Crystal & Symmetry & System & measured & Functional & Remark & m_e* [mₑ] \\
\hline
BaHf2O6Sr & P4/mmm & - & - & r²SCAN & - & 0.49 \\
InSe & - & 2D slab, uniaxially strained by +4% along a shortest lattice vector, transverse dimensions unchanged & - & LDA (VWN) & - & 0.33 \\
Cl2Mg & P42/mnm & (001)-plane biaxial strain: +2% & - & PBEsol & - & 0.37 \\
defect chalcopyrite HgGa2Se4 & I-4 & -1% biaxial strain in the (001) plane & - & r²SCAN & - & 0.14 \\
C2HfSi & P63mc & - & - & PBE+SOC & - & 0.55 \\
ordered Hf0.75Zr0.25O2 & Amm2 & +1.6% [100] uniaxial strain, lateral dimensions fixed & - & PBEsol & - & 0.81 \\
Cd5SSe5Zn & Cm & +2.4% [010] uniaxial strain, lateral dimensions fixed & - & LAK & - & 0.13 \\
AgH2NaO2 & P21212 & - & - & PBE & - & 1.71 \\
Hf2S7SeSn2 & Cm & (001)-plane biaxial strain: +1% & - & PBEsol & doubtful: the gap is so narrow that the bands may be inverted & 0.62 \\
CdTe3Zn2 & P3m1 & - & - & PBE & - & 0.07 \\
ordered CsCl0.5Br0.5 & C2/m & - & - & PBE & - & 0.41 \\
AsLiO2 & P4mm & - & - & PBE & - & 0.53 \\
InO7ScSi2 & C2 & - & - & mBJ & - & 0.87 \\
tetragonal SrTiO3 & I4/mcm & +3% shear strain between [110] and [001] & unstrained SrTiO3 (I4/mcm): electron mass 1.5 m_e (single crystal, quantum oscillations) & PBEsol & - & 0.60 \\
ZnSiN2 & R3m & - & - & r2SCAN+rVV10 & - & 0.25 \\
Sc2GaAlO6 & R3 & - & - & PBEsol & - & 2.46 \\
ordered Ge0.25Si0.75O2 & P2/m & +2% (001) biaxial strain, out-of-plane dimension fixed & - & LDA & - & 0.39 \\
Al4GaN6Sc & Cm & - & - & PBE & - & 0.32 \\
Al2Ga2InN7Sc2 & Imm2 & - & - & r²SCAN & - & 0.59 \\
GaO8Si2V & I-4m2 & - & - & PBE & - & 2.52 \\
CsGeFI2 & P4/mmm & - & - & rev-vdW-DF2 & - & 0.13 \\
BaHI & P4/nmm & - & - & LDA & - & 0.45 \\
Ba3Mo4O16Sr & P1 & (010)-plane biaxial strain: +1.5% & - & r²SCAN & doubtful & 2.48 \\
C2SiZr & P63mc & - & - & r2SCAN+D3(BJ) & - & 0.50 \\